First-principles data

According to r2SCAN+D3(BJ)-ATM, monoclinic AsCuMgPY in Cm, monoclinic has an energy of formation of -1.0 eV/atom.

At the HSE06 level, tetragonal intermetallic ZrAu in P4/nmm, tetragonal shows a density of states within about 0.2 eV of the Fermi level of 0.430 states/eV per atom and a mean Fermi velocity of 5.414 10⁵ m/s.

At the optB88-vdW level, La2CuSi in Pmmm shows an energy of formation of -0.3 eV/atom.

At the rVV10 level, trigonal SSe2TeTi2 in P3m1, trigonal (remark: without LO-TO splitting) shows a top optical phonon of 321 cm-1.

At the GGA-PBEsol level, orthorhombic Hf2N2Te in Immm, orthorhombic (remark: doubtful) shows a static permittivity of 28.

At the LDA level, Na2LiGaI4 in I4/mmm shows a bulk modulus of 23 GPa.

According to HSE06@PBE, vacancy-ordered double perovskite Cs2PtCl6 in Fm-3m (at 4 GPa) has a calculated smallest direct gap of 2.967 eV. Experimentally, Cs2PtCl6 (Fm-3m) at ambient pressure has an optical gap of 2.16 eV (powder).

According to TPSS, tetragonal B4NP2Sb in P-4m2, tetragonal has an energy of formation of 0.1 eV/atom.

At the PET-MAD-S 1.6+D3(BJ) (machine-learned potential) level, YAlF6 in Fm-3m shows a lowest optical phonon at the zone centre (negative if imaginary) of -27.16 cm⁻¹.

According to MS-B86bl, HfMnAu4 in P4/mmm (at 4 GPa) has a calculated band gap of 0.0 eV.

According to TPSS, SrAu2Sn2 in I4/mmm has a calculated band gap of 0.0 eV.

At the vdW-DF3-opt2 level, Sn2Ge7Si3 in P3m1 shows a volume of 24 Å³/atom.

According to GGA-PBEsol, monoclinic Sr2YBiO6 (strontium yttrium bismuth oxide) in C2/m, monoclinic has a hole mass (harmonic mean over directions) of 1.656 m_e, a shear modulus (Hill average) of 60.96 GPa, a Young's modulus (Hill average) of 157.7 GPa, a Poisson's ratio (Hill average) of 0.293 and a longitudinal speed of sound in a polycrystal of 5.703 km/s.

According to optPBE-vdW, trigonal Ca3SSe2 in P-3m1, trigonal has a lowest optical phonon at the zone centre (negative if imaginary) of 96.19 cm⁻¹.

According to HSE06, tetragonal intermetallic HfTiZnIn in P4mm, tetragonal (+1.2% biaxial strain in the (001) plane) has a density of states within about 0.2 eV of the Fermi level of 0.764 states/eV per atom, a mean Fermi velocity of 3.023 10⁵ m/s, an energy relative to the unstrained cell of 1.961 meV/atom and a mean in-plane stress, positive in tension of 1.201 GPa.

At the SevenNet-l3i5 (machine-learned potential) level, monoclinic GeLi2S4Sn in Cm, monoclinic shows a bulk modulus of 24 GPa.